Relaxed structures from a DFT study of interstitial W in MgAl2O4 (Fd-3m)

They can include metastable forms and reference structures, such as a clean host or a free molecule. Learned potentials proposed many of the starting structures, and made any amorphous part.

A periodic cell (Al24Mg12O48W, charge +3, net moment 3 μB), relaxed in DD-RSH-CAM with forces of up to 0.24 eV/Å left:
85
Lattice="-8.0847 -4.0424 4.0424 -4.0424 4.0424 8.0847 -4.0424 8.0847 -4.0424" pbc="T T T"
Al -4.071 6.02 -1.995
Al -6.055 8.027 -2.009
O -5.95 6.141 -1.901
O -9.981 4.097 -0.152
Mg -9.7 6.229 -0.213
Al -8.011 4.027 -0.054
O -4.131 6.145 -0.106
O -5.946 7.935 -0.109
Al -1.952 1.991 -0.034
Al -6.043 6.045 0.002
O -3.824 1.904 0.054
O -6.132 4.13 0.124
O -7.907 5.872 0.184
Mg -7.069 9.058 0.978
Mg -11.262 4.911 1.116
Mg -7.851 1.824 1.633
O -3.893 0.157 1.797
W -5.937 -0.015 1.913
O -10.021 1.891 1.895
O -2.035 1.881 1.866
O -7.912 3.955 1.915
O -6.151 5.921 1.945
Al -3.89 2.065 1.963
Al -5.984 4.072 2.001
Al -8.014 6.052 2.049
O -9.961 6.163 1.958
Al -10.059 8.087 2.048
O -8.058 -0.114 2.107
O -5.897 2.059 2.11
O -4.099 3.906 2.092
O -8.181 7.961 2.142
O -12.255 3.839 2.199
Mg -5.001 7.081 3.046
Mg -9.179 3.142 3.196
O -8.042 -1.92 3.882
O -9.914 -0.145 3.884
O -4.093 2.131 3.873
O -5.885 3.913 3.89
O -8.215 6.139 3.9
O -9.976 7.945 3.909
O -6.13 0.083 4.036
O -7.904 1.889 4.02
Al -3.979 4.026 3.997
Al -8.06 8.07 4.038
Al -8.082 -0.015 4.059
Al -5.964 2.063 4.059
Al -12.152 4.027 4.087
Al -10.114 6.076 4.089
O -10.263 4.214 4.189
O -12.002 5.952 4.15
O -6.165 8.177 4.157
O -7.924 10.001 4.192
Mg -11.074 0.987 5.006
Mg -7.019 5.058 5
Mg -11.11 9.092 5.046
O -7.908 0.115 5.892
O -6.121 1.883 5.888
O -3.87 4.142 5.903
Al -8.032 2.021 6.015
O -12 4.161 5.966
O -10.206 5.956 5.969
Al -14.108 8.024 6.003
Al -6.072 8.052 6.035
O -7.933 8.194 5.954
O -9.932 2.131 6.096
O -8.143 3.917 6.098
Al -10.099 4.07 6.075
Al -12.109 6.051 6.062
O -5.869 6.172 6.14
O -14.052 6.175 6.17
O -12.232 7.966 6.152
Mg -4.981 2.997 7.038
Mg -9.03 -1.017 7.051
Mg -9.069 7.046 7.088
O -8.118 2.108 7.886
O -12.292 6.224 7.925
Al -10.028 1.948 7.951
O -9.863 3.856 7.957
Al -7.936 4.027 7.955
Al -14.158 6.046 8.033
O -10.158 0.108 8.161
O -11.938 1.88 8.155
O -6.079 4.138 8.162
Al -12.125 1.949 10.026
O -10.176 1.95 9.96

A periodic cell (Al24Mg12O48W, charge +2, net moment 2 μB), relaxed in DD-RSH-CAM with forces of up to 0.46 eV/Å left:
85
Lattice="-8.0847 -4.0424 4.0424 -4.0424 4.0424 8.0847 -4.0424 8.0847 -4.0424" pbc="T T T"
Al -4.054 6.026 -2.006
Al -6.062 8.04 -2.018
O -5.935 6.144 -1.905
O -9.969 4.096 -0.159
Al -8.013 4.027 -0.052
O -4.121 6.148 -0.114
O -5.933 7.935 -0.111
Al -1.966 1.992 -0.026
Al -6.028 6.041 -0.001
O -3.834 1.916 0.052
O -6.124 4.127 0.12
O -7.884 5.867 0.187
Mg -7.063 9.059 0.978
Mg -11.23 4.939 1.096
Mg -7.745 1.748 1.555
O -3.872 0.174 1.799
W -5.955 -0.014 1.933
O -10.043 1.892 1.882
O -2.038 1.889 1.873
O -7.906 3.958 1.904
O -6.144 5.915 1.94
Al -3.911 2.05 1.977
Al -5.979 4.055 2.014
Al -8.013 6.049 2.045
O -9.947 6.162 1.978
Al -10.066 8.088 2.032
O -8.133 -0.141 2.141
O -4.094 3.91 2.105
O -8.173 7.961 2.14
O -5.863 2.125 2.166
O -12.244 3.851 2.181
Mg -5.001 7.08 3.039
Mg -9.161 3.115 3.164
Mg -5.578 -1.779 3.722
O -8.073 -1.923 3.894
O -9.939 -0.143 3.901
O -4.088 2.135 3.901
O -5.889 3.927 3.912
O -8.202 6.138 3.899
O -9.968 7.944 3.906
O -7.917 1.892 4.05
Al -3.987 4.027 4.006
Al -8.055 8.069 4.032
Al -8.097 -0.015 4.074
O -6.164 0.111 4.11
Al -5.97 2.065 4.072
Al -12.138 4.027 4.072
O -11.994 5.949 4.14
Al -10.102 6.07 4.073
O -6.163 8.178 4.15
O -10.247 4.203 4.178
O -7.922 10.001 4.179
Mg -11.078 0.985 5.019
Mg -7.025 5.052 5.015
Mg -11.101 9.093 5.042
O -7.924 0.113 5.916
O -6.129 1.891 5.912
O -3.892 4.127 5.908
O -7.929 8.195 5.945
Al -8.04 2.019 6.028
O -11.997 4.161 5.953
O -10.202 5.952 5.955
Al -12.107 6.056 6.047
Al -14.122 8.041 5.998
Al -6.056 8.051 6.043
O -9.938 2.123 6.099
O -8.144 3.916 6.109
Al -10.09 4.057 6.082
O -5.893 6.163 6.149
O -12.227 7.969 6.143
O -14.048 6.181 6.163
Mg -4.996 3.002 7.045
Mg -9.043 -1.016 7.055
Mg -9.065 7.046 7.078
O -8.118 2.097 7.896
O -9.864 3.837 7.934
O -12.294 6.229 7.903
Al -10.042 1.962 7.972
Al -7.966 4.027 7.986
Al -14.153 6.047 8.032
O -11.966 1.877 8.15
O -10.17 0.101 8.156
O -6.089 4.139 8.163
O -10.232 1.887 9.924
Al -12.138 1.947 10.032

A periodic cell (Al24Mg12O48W, charge +1, net moment 1 μB), relaxed in DD-RSH-CAM with forces of up to 0.25 eV/Å left:
85
Lattice="-8.0847 -4.0424 4.0424 -4.0424 4.0424 8.0847 -4.0424 8.0847 -4.0424" pbc="T T T"
Al -4.076 6.009 -1.971
Al -6.061 8.043 -2.017
O -5.966 6.184 -1.903
O -10.001 4.086 -0.22
O -4.162 6.199 -0.109
O -5.948 7.979 -0.146
Al -7.983 4.123 -0.023
Al -6.002 6.09 0.049
O -3.961 1.866 0.128
Al -2.059 1.951 0.05
O -6.092 4.249 0.151
O -7.878 5.952 0.16
Mg -11.133 5.092 1.026
Mg -7.065 9.102 0.957
Mg -6.297 0.282 1.702
O -4.106 0.088 1.902
O -2.173 1.838 1.933
O -7.94 4.199 1.899
O -6.133 5.994 1.948
Al -4.052 2.037 2.029
Al -6.051 4.067 2.027
Al -8.023 6.078 2.039
O -10.288 1.678 2.121
O -12.225 3.892 2.094
O -4.153 3.924 2.145
O -9.957 6.208 2.065
O -8.163 7.994 2.124
O -8.269 -0.189 2.193
O -5.942 2.134 2.153
Mg -9.07 2.98 2.959
Mg -5.012 7.136 3.058
Mg -4.952 -1.158 3.156
O -8.237 -1.94 3.941
O -4.16 2.147 3.931
O -5.956 3.926 3.934
O -8.21 6.164 3.886
O -9.987 7.971 3.873
O -10.061 -0.219 4.011
O -6.192 0.097 4.011
Al -6.079 2.042 4.032
Al -12.1 4.042 3.987
Al -4.057 4.047 4.027
Al -10.082 6.039 3.954
Al -8.151 -0.03 4.077
O -10.211 4.138 4.053
O -12.003 5.968 4.056
Al -8.111 8.026 4.064
O -8.043 9.994 4.142
O -7.987 1.874 4.153
O -6.235 7.972 4.359
Mg -11.157 1.011 5.036
Mg -7.11 5.052 5.011
Mg -11.076 9.129 4.982
O -10.168 5.927 5.787
O -7.96 0.087 5.92
O -6.18 1.877 5.904
O -12.008 4.189 5.853
Al -12.062 6.112 5.907
Al -6.045 0 6.044
Al -8.105 2.012 6.021
Al -10.111 4.049 5.978
O -3.908 4.16 5.955
O -14.038 6.291 6.048
O -8.146 8.14 5.981
O -10.015 2.139 6.123
O -8.203 3.91 6.133
O -12.247 8.082 6.096
Al -6.337 7.91 6.219
O -6.017 6.072 6.255
Mg -9.126 -1.001 7.034
Mg -5.143 3.055 7.023
Mg -9.269 6.963 7.146
O -11.652 6.393 7.699
Al -14.481 6.386 7.79
O -8.206 2.121 7.909
O -9.991 3.908 7.921
Al -10.135 2.038 7.989
Al -8.102 4.018 8.026
O -10.22 0.17 8.153
O -12.037 1.886 8.205
O -6.228 4.103 8.233
W -12.614 5.308 8.807
Al -10.054 0.13 9.994
O -10.239 2.063 9.952
Al -12.205 1.971 10.111

A periodic cell (Al24Mg12O48W, charge -1, net moment 1 μB), relaxed in DD-RSH-CAM with forces of up to 0.42 eV/Å left:
85
Lattice="-8.0847 -4.0424 4.0424 -4.0424 4.0424 8.0847 -4.0424 8.0847 -4.0424" pbc="T T T"
Al -4.105 6.002 -1.981
Al -6.092 8.042 -2.01
O -6.004 6.181 -1.903
O -10.227 4.219 -0.349
O -4.21 6.189 -0.112
O -5.982 7.969 -0.14
Al -2.027 1.974 0.048
Al -6.067 6.082 0.049
O -3.946 1.87 0.134
Al -8.028 3.946 0.089
O -6.112 4.267 0.199
O -7.956 5.921 0.158
Mg -7.118 9.077 0.948
Mg -11.17 5.099 1.038
Mg -6.465 0.659 1.306
O -4.027 0.097 1.895
O -2.146 1.859 1.935
Al -4.015 2.054 2.044
O -7.907 4.225 1.99
O -6.156 6.034 1.957
Al -8.054 6.074 2.043
Al -10.091 8.072 2.004
O -12.259 3.891 2.106
O -4.121 3.961 2.141
Al -6.03 4.106 2.056
O -9.99 6.187 2.096
O -8.187 7.979 2.146
O -8.103 -0.177 2.187
O -10.367 1.66 2.193
O -5.863 2.184 2.215
Mg -9.065 2.944 2.917
Mg -5.022 -1.119 3.091
Mg -5.042 7.205 3.076
O -8.229 -1.913 3.944
O -4.137 2.17 3.927
O -5.93 3.961 3.942
O -8.248 6.16 3.901
O -10.018 7.955 3.885
O -10.038 -0.205 3.998
Al -8.09 -0.024 4.041
Al -6.039 2.043 4.046
Al -12.112 4.017 3.993
O -10.203 4.1 4.033
Al -4.047 4.087 4.018
Al -10.117 6.02 3.978
O -6.139 0.1 4.126
O -7.943 1.872 4.141
O -12.022 5.916 4.112
Al -8.134 8.03 4.084
O -8.061 10.001 4.135
O -6.318 7.905 4.401
Mg -11.142 1.036 5.006
Mg -7.084 5.092 5.002
Mg -11.099 9.045 5.058
O -11.956 4.077 5.833
O -10.169 5.862 5.792
O -7.955 0.083 5.923
O -6.154 1.887 5.915
Al -10.057 4.006 5.941
O -3.98 4.23 5.881
O -14.237 6.399 5.888
Al -8.058 1.993 6.018
O -8.217 8.124 6.012
O -9.947 2.112 6.086
O -8.127 3.89 6.111
Al -12.104 5.969 6.108
O -12.21 7.909 6.227
Al -6.386 7.923 6.224
O -5.999 6.111 6.264
Mg -5.119 3.083 7.007
Mg -9.096 -1.021 7.07
Mg -9.371 6.911 7.207
Al -14.493 6.49 7.657
O -9.881 3.845 7.845
O -8.136 2.086 7.915
Al -10.095 2.034 7.967
Al -8.042 3.994 8.019
O -11.193 6.132 7.988
O -10.195 0.197 8.108
O -12.008 1.937 8.157
O -6.19 4.127 8.225
W -12.797 5.433 8.732
O -10.183 2.009 9.871
Al -10.075 0.147 9.956
Al -12.158 2.031 10.082

A periodic cell (Al24Mg12O48W, charge -3, net moment 1 μB), relaxed in DD-RSH-CAM with forces of up to 0.49 eV/Å left:
85
Lattice="-8.0847 -4.0424 4.0424 -4.0424 4.0424 8.0847 -4.0424 8.0847 -4.0424" pbc="T T T"
Al -6.063 8.062 -2.011
O -5.89 6.185 -1.916
Al -3.877 6.246 -1.896
O -3.854 4.383 -1.841
O -9.993 3.96 -0.074
Al -8.053 3.965 -0.056
O -4.044 6.34 -0.127
O -5.987 7.966 -0.136
Al -2.069 1.985 0.02
O -6.182 4 -0.004
O -7.857 5.867 0.032
Al -5.974 6.027 -0.043
O -3.969 1.878 0.134
Mg -11.137 5.06 0.98
Mg -7.177 1.019 1.05
Mg -7.253 8.97 1.224
O -5.614 5.605 1.66
O -7.898 4.024 1.77
O -9.818 6.222 1.785
O -3.97 0.049 1.937
O -2.132 1.849 1.917
Al -5.931 3.901 1.897
Al -8.057 5.814 1.919
O -10.108 2.001 1.991
Al -10.11 0.066 2.139
Al -4.021 1.926 2.066
O -5.934 2.046 2.124
O -3.987 3.74 2.128
Al -10.237 7.95 2.13
O -8.226 -0.133 2.211
O -12.231 4.076 2.207
O -7.16 7.315 2.177
O -8.915 9.083 2.366
Mg -5.155 6.959 2.91
Mg -9.092 3.261 3.123
Mg -5.114 -1.02 3.159
O -5.817 3.883 3.755
O -7.766 5.516 3.752
Al -7.531 7.216 3.878
O -8.242 -1.906 3.956
O -10.02 -0.132 3.996
O -4.147 2.049 3.957
Al -4.024 3.975 4.013
Al -8.145 0.048 4.069
O -8.126 1.924 4.109
Al -6.086 2.064 4.057
Al -12.184 4.149 4.082
O -6.249 0.209 4.211
O -10.304 4.335 4.227
O -12.177 6.005 4.275
O -6.029 8.121 4.345
W -9.187 8.662 4.4
O -7.895 10.342 4.382
Al -10.285 6.399 4.458
Mg -11.254 1.019 5.05
Mg -11.468 9.144 5.144
Mg -6.907 4.6 5.208
O -6.534 2.635 5.736
O -8.038 0.179 5.949
Al -8.228 2.132 6.042
O -12.158 4.134 5.971
O -3.988 4.15 5.965
Al -10.273 4.065 6.129
O -10.125 2.153 6.188
O -10.468 5.86 6.218
Al -12.315 6 6.156
O -6.013 6.13 6.218
O -12.416 7.912 6.22
O -8.455 4.041 6.263
O -14.171 6.146 6.284
Mg -9.104 7.048 6.907
Mg -5.122 2.904 7.013
Mg -9.164 -0.987 7.095
O -8.372 2.196 7.973
O -12.351 6.136 8.01
Al -10.22 2.048 8.124
O -10.147 3.901 8.062
Al -8.194 4.059 8.113
O -12.069 1.88 8.219
O -6.234 4.134 8.209
Al -14.192 6.095 8.185
O -10.256 0.12 8.251
O -10.28 1.905 10.06
Al -12.202 2.012 10.128
Al -10.214 -0.024 10.183

A periodic cell (Al24Mg12O48W, charge -4, net moment 2 μB), relaxed in DD-RSH-CAM:
85
Lattice="-8.0847 -4.0424 4.0424 -4.0424 4.0424 8.0847 -4.0424 8.0847 -4.0424" pbc="T T T"
Al -6.085 8.075 -1.991
O -5.922 6.238 -1.892
Al -3.875 6.282 -1.909
O -3.834 4.441 -1.842
O -9.956 3.968 -0.106
Al -8.005 3.971 -0.117
O -6.134 4.039 -0.051
O -4.073 6.35 -0.149
O -6.017 7.983 -0.095
Al -2.072 2.012 0.047
O -7.866 5.874 0.012
Al -5.962 6.031 -0.037
O -3.974 1.891 0.143
Mg -11.185 5.007 0.925
Mg -7.185 1.037 1.046
Mg -7.244 8.922 1.273
O -7.841 4.021 1.696
O -5.506 5.617 1.65
O -9.921 6.233 1.669
Al -8.217 5.78 1.844
O -2.142 1.864 1.937
Al -5.92 3.929 1.872
O -3.987 0.072 1.955
O -10.088 2.083 2.001
Al -10.102 0.114 2.121
Al -4.033 1.938 2.085
O -5.936 2.07 2.119
O -8.22 -0.114 2.221
O -3.986 3.74 2.154
O -12.265 4.094 2.207
O -7.218 7.168 2.23
Al -10.24 7.949 2.152
O -8.89 9.077 2.341
Mg -5.173 6.958 2.982
Mg -5.134 -1.014 3.163
Mg -9.049 3.352 3.15
O -5.866 3.924 3.743
O -8.351 5.299 3.654
O -8.243 -1.874 3.983
O -10.024 -0.093 4.012
O -4.17 2.071 3.981
Al -4.038 3.989 4.032
Al -7.486 6.907 3.957
Al -8.149 0.071 4.08
O -8.123 1.95 4.123
Al -6.103 2.084 4.062
Al -12.22 4.141 4.105
O -6.261 0.24 4.201
O -10.403 4.203 4.284
O -12.155 5.983 4.257
O -5.99 8.27 4.331
Al -10.05 6.2 4.386
W -9.018 8.581 4.363
O -7.873 10.372 4.363
Mg -11.304 1.053 5.068
Mg -11.312 9.128 5.1
Mg -6.943 4.654 5.198
O -6.53 2.656 5.748
O -8.029 0.205 5.975
O -12.187 4.141 6.014
O -3.982 4.151 5.982
Al -8.226 2.143 6.055
Al -12.269 6.021 6.108
Al -14.23 8.056 6.122
O -10.126 2.134 6.226
Al -10.304 4.027 6.158
O -10.422 5.829 6.182
O -12.368 7.939 6.163
O -8.464 4.031 6.275
O -5.975 6.134 6.297
O -14.145 6.16 6.257
Mg -9.07 7.058 6.85
Mg -5.13 2.898 7.027
Mg -9.145 -0.994 7.112
O -8.343 2.189 7.998
O -12.292 6.176 7.965
O -10.14 3.895 8.087
Al -8.192 4.066 8.127
O -12.048 1.879 8.247
Al -10.199 2.035 8.15
O -6.241 4.141 8.23
Al -14.148 6.095 8.176
O -10.252 0.117 8.258
O -10.281 1.905 10.073
Al -12.201 2.018 10.15

A periodic cell (Al24Mg12O48W, net moment 2 μB), relaxed in DD-RSH-CAM:
85
Lattice="-8.0847 -4.0424 4.0424 -4.0424 4.0424 8.0847 -4.0424 8.0847 -4.0424" pbc="T T T"
Al -3.998 6.102 -2.013
O -5.926 6.226 -1.978
O -4.196 6.174 -0.166
O -5.958 7.99 -0.18
O -10.007 3.966 -0.144
Al -8.071 4.062 -0.051
Al -6.055 6.052 -0.098
Al -2.028 2.063 -0.013
O -6.177 4.139 -0.003
O -7.96 5.979 0.024
O -3.932 1.89 0.102
Mg -7.025 9.144 0.942
Mg -7.115 1.04 0.97
Mg -11.123 5.083 0.952
O -6.12 5.923 1.723
O -7.968 4.202 1.81
O -3.92 0.111 1.877
O -2.135 1.908 1.86
Al -6.056 4.061 1.914
Al -8.013 6.118 1.92
O -10.026 6.372 1.913
Al -2.001 0.023 1.991
Al -10.095 0.061 2.035
O -10.195 1.993 1.96
Al -4.051 2.031 1.967
O -8.188 -0.082 2.142
O -5.959 2.157 2.054
O -4.134 3.925 2.071
O -12.209 3.976 2.131
O -8.177 8.077 2.059
Mg -5.074 -0.985 2.998
Mg -9.077 3.149 3.084
Mg -5.327 6.941 3.151
Al -10.479 6.504 3.649
O -7.504 6.379 3.7
O -10.042 8.246 3.743
O -5.906 3.922 3.825
O -8.198 -1.861 3.931
O -9.996 -0.081 3.934
Al -6.087 2.071 3.922
O -4.145 2.138 3.855
Al -8.099 0.043 4.019
Al -4.047 4.036 3.976
Al -7.989 8.142 4.029
O -6.172 0.214 4.073
O -7.994 1.922 4.147
Al -12.174 4.002 4.08
O -12.11 5.989 4.13
O -6.098 8.339 4.218
O -7.905 10.019 4.189
O -10.355 3.86 4.42
W -8.761 5.355 4.761
Mg -11.15 1.054 5
Mg -11.133 9.147 5.077
Mg -6.413 4.482 5.58
O -7.961 0.154 5.932
Al -5.985 0.188 5.905
O -6.175 2.075 5.854
O -4.086 4.158 5.936
O -7.945 8.272 5.949
O -12.265 4.096 6.008
Al -8.147 2.009 6.069
Al -12.181 6.016 6.123
O -12.236 7.95 6.141
Al -14.164 8.063 6.073
O -14.069 6.212 6.187
O -5.912 6.222 6.208
O -10.057 2.037 6.28
O -8.19 3.841 6.271
Al -10.454 3.854 6.256
O -10.361 5.678 6.275
Mg -9.2 -0.947 7.009
Mg -9.081 7.014 6.977
Mg -4.992 2.929 7.162
O -8.236 2.103 8.004
O -12.282 6.23 7.993
O -10.058 3.818 8.072
Al -8.13 4.02 8.11
O -6.168 4.164 8.113
Al -14.116 6.123 8.142
O -10.267 0.083 8.237
O -12.048 1.889 8.212
Al -10.13 1.963 8.151
O -10.255 1.86 10.028
Al -12.132 2.062 10.116

A periodic cell (Al24Mg12O48W, charge -2, net moment 2 μB), relaxed in DD-RSH-CAM:
85
Lattice="-8.0847 -4.0424 4.0424 -4.0424 4.0424 8.0847 -4.0424 8.0847 -4.0424" pbc="T T T"
Al -4.068 5.991 -2.034
O -6.008 6.116 -1.964
O -4.229 5.97 -0.185
O -6.017 7.923 -0.197
O -10.002 3.91 -0.083
Al -1.964 2.032 -0.015
Al -8.105 4.001 0.005
Al -6.078 5.992 -0.024
O -6.213 4.09 0.129
O -7.975 5.903 0.095
O -3.743 2.404 0.292
Mg -3.247 4.399 0.793
Mg -11.11 5.021 1.048
Mg -7.037 9.064 1.017
Mg -7.104 1.104 1.077
O -3.889 0.118 1.914
O -10.22 1.865 1.867
O -8.008 4.107 1.922
O -6.219 5.907 1.908
O -8.122 -0.181 2.048
Al -2.045 -0.024 1.999
O -2.089 1.874 1.954
Al -8.093 6.032 2.006
Al -4.059 2.03 2.074
O -12.325 3.881 2.069
Al -6.114 4.002 2.088
O -9.956 6.189 2.072
O -8.168 7.952 2.125
O -5.957 2.137 2.199
O -4.28 3.888 2.301
Mg -5.037 -1.073 2.957
Mg -4.969 7.014 2.987
Mg -9.143 2.972 3.118
O -9.822 -0.151 3.805
O -10.47 4.267 3.811
O -8.14 -1.969 3.905
Al -12.303 4.318 3.867
O -8.234 6.149 3.899
O -9.987 7.979 3.882
Al -7.978 -0.084 3.954
O -7.887 1.759 4.005
O -4.181 2.072 3.985
O -6.035 3.86 4.002
Al -10.17 6.095 3.959
Al -8.082 8.044 4.024
O -6.075 0.054 4.1
Al -6.072 1.967 4.054
Al -4.132 3.955 4.148
O -12.112 6.136 4.058
O -6.163 8.149 4.122
O -7.99 9.945 4.154
Mg -6.998 5.151 5.017
Mg -11.187 9.049 4.982
W -10.761 2.753 5.418
O -12.36 4.268 5.7
O -7.823 -0.019 5.839
Al -8.313 1.824 5.889
O -6.217 1.873 5.925
O -10.3 6.072 5.863
O -7.957 8.132 5.917
Al -6.02 -0.011 6.004
Al -12.209 6.094 6
O -3.985 4.096 6.054
O -9.978 0.97 6.193
O -14.098 6.189 6.214
O -5.886 6.182 6.173
O -12.288 7.978 6.183
Al -9.692 4.454 6.464
O -7.955 4.553 6.476
Mg -9.229 -0.783 6.941
Mg -5.129 2.97 7.09
Mg -9.093 7.026 7.084
Al -10.283 1.819 7.859
O -8.291 2.138 7.88
O -12.27 6.149 7.934
Al -14.164 6.031 8.078
Al -8.002 3.976 8.162
O -6.167 4.161 8.241
O -9.674 4.595 8.196
O -10.332 -0.021 8.347
O -12.171 1.754 8.284
O -10.245 1.874 9.949
Al -12.116 1.967 10.098
Al -14.081 4.004 10.057
Al -10.167 -0.013 10.15

A periodic cell (Al24Mg12O48W, charge +3, net moment 3 μB), relaxed in HSE06 with forces of up to 0.12 eV/Å left:
85
Lattice="-8.0847 -4.0424 4.0424 -4.0424 4.0424 8.0847 -4.0424 8.0847 -4.0424" pbc="T T T"
Al -4.111 6.179 -2.103
O -6.016 6.238 -1.936
O -4.262 6.175 -0.168
O -10.056 3.961 -0.129
O -6.006 8.022 -0.12
Al -1.988 1.999 -0.027
Al -8.145 4.054 -0.025
W -4.153 4.143 -0.024
Al -6.2 6.162 -0.011
O -3.946 2.016 0.091
O -6.199 4.224 0.135
O -8.052 5.968 0.1
Mg -7.094 1.069 0.956
Mg -11.143 5.084 0.987
Mg -7.119 9.103 1.035
O -3.954 0.159 1.897
O -10.292 1.934 1.872
O -2.167 2.046 1.886
O -8.049 4.162 1.921
O -6.274 5.968 1.935
Al -2.051 0.037 2.024
Al -6.193 4.052 2.028
Al -8.16 6.067 2.004
O -8.233 -0.078 2.105
Al -4.099 1.992 2.064
O -5.977 2.141 2.119
O -4.167 3.95 2.055
O -12.286 3.996 2.123
O -10.05 6.186 2.148
O -8.256 7.963 2.127
Mg -5.094 -0.994 3.004
Mg -9.182 3.012 3.034
Mg -5.1 7.071 3.006
O -8.229 -1.868 3.883
O -10.099 -0.079 3.904
O -4.166 2.146 3.922
O -5.913 3.894 3.859
O -10.059 7.981 3.912
Al -8.078 0.039 3.993
Al -6.081 2.005 4.022
Al -10.182 6.043 4.034
Al -8.145 8.13 3.982
O -7.988 1.94 4.142
Al -12.16 4.022 4.071
O -10.269 4.137 4.149
Al -4.061 4.054 4.053
O -8.256 6.199 4.082
O -6.243 8.217 4.115
O -8.045 10.012 4.126
O -6.217 0.109 4.164
O -12.027 5.895 4.207
Mg -6.952 4.975 4.898
Mg -11.138 9.1 5.067
Mg -10.322 0.421 5.833
O -8.161 0.135 5.923
O -6.217 1.921 5.938
O -3.96 4.178 5.92
O -10.298 5.93 5.949
Al -10.203 4.036 6.047
O -12.076 4.144 5.964
O -8.025 8.216 5.978
Al -6.113 0.007 6.071
Al -8.077 2.108 6.054
Al -12.159 6.071 6.093
O -14.085 6.213 6.145
O -6.081 6.216 6.146
O -9.957 2.219 6.189
O -8.194 4.113 6.172
O -12.293 7.996 6.154
Mg -8.499 6.276 6.251
Mg -5.097 3.062 7.055
Mg -9.013 -1.143 7.191
O -10.25 0.151 8.014
O -8.181 2.182 7.955
O -9.997 3.969 7.982
O -12.303 6.206 7.973
Al -10.114 2.099 8.096
Al -8.107 4.036 8.101
Al -14.199 6.101 8.05
O -12.056 1.923 8.185
O -6.203 4.207 8.195
O -10.245 1.915 9.959
Al -14.127 4.107 10.002
Al -10.129 0.018 10.11
Al -12.143 2.048 10.065

A periodic cell (Al24Mg12O48W, charge +3, net moment 3 μB), relaxed in DD-RSH-CAM:
85
Lattice="-8.0847 -4.0424 4.0424 -4.0424 4.0424 8.0847 -4.0424 8.0847 -4.0424" pbc="T T T"
Al -4.115 6.18 -2.104
O -6.02 6.242 -1.941
O -4.28 6.175 -0.185
O -10.047 3.953 -0.127
O -6.006 8.018 -0.128
Al -1.989 1.998 -0.024
Al -8.143 4.053 -0.024
W -4.152 4.141 -0.023
Al -6.201 6.164 -0.016
O -3.938 2.021 0.083
O -8.046 5.965 0.102
O -6.199 4.243 0.158
Mg -7.091 1.069 0.961
Mg -11.144 5.084 0.99
Mg -7.116 9.108 1.032
O -3.956 0.166 1.887
O -10.296 1.926 1.87
O -2.17 2.033 1.885
O -8.044 4.171 1.917
O -6.281 5.973 1.938
Al -2.056 0.032 2.016
Al -6.194 4.06 2.038
Al -8.157 6.072 1.995
O -8.239 -0.081 2.114
Al -4.096 1.992 2.066
O -5.972 2.151 2.124
O -4.161 3.937 2.052
O -12.295 3.989 2.122
O -8.25 7.96 2.137
O -10.04 6.191 2.151
Mg -5.094 -0.992 3.005
Mg -9.18 3.012 3.031
Mg -5.099 7.072 3.008
O -8.234 -1.865 3.88
O -10.103 -0.092 3.914
O -4.171 2.152 3.918
O -5.91 3.9 3.862
O -10.057 7.977 3.903
Al -8.073 0.038 3.995
Al -6.082 2.009 4.022
Al -10.186 6.04 4.03
Al -8.146 8.126 3.987
O -7.984 1.939 4.147
Al -12.163 4.024 4.065
O -10.277 4.135 4.145
Al -4.058 4.057 4.056
O -8.264 6.204 4.092
O -6.245 8.22 4.126
O -8.039 10.003 4.136
O -6.219 0.114 4.169
O -12.029 5.897 4.199
Mg -6.95 4.981 4.904
Mg -11.14 9.099 5.061
Mg -10.318 0.432 5.838
O -8.164 0.14 5.916
O -6.222 1.92 5.936
O -3.951 4.177 5.918
O -10.305 5.915 5.931
Al -10.207 4.033 6.041
O -12.075 4.141 5.954
O -8.011 8.209 5.984
Al -6.097 0.011 6.069
Al -8.075 2.103 6.057
Al -12.16 6.067 6.086
O -9.945 2.225 6.197
O -8.2 4.12 6.176
O -14.081 6.216 6.154
O -6.065 6.217 6.151
O -12.297 7.989 6.159
Mg -8.516 6.274 6.25
Mg -5.094 3.057 7.06
Mg -9.021 -1.143 7.183
O -10.256 0.158 8.003
O -8.185 2.189 7.952
O -9.997 3.965 7.977
O -12.299 6.209 7.965
Al -10.113 2.1 8.097
Al -8.109 4.035 8.097
Al -14.194 6.097 8.055
O -12.053 1.923 8.192
O -6.21 4.212 8.193
O -10.24 1.909 9.954
Al -14.127 4.102 10.007
Al -10.13 0.017 10.124
Al -12.136 2.047 10.068
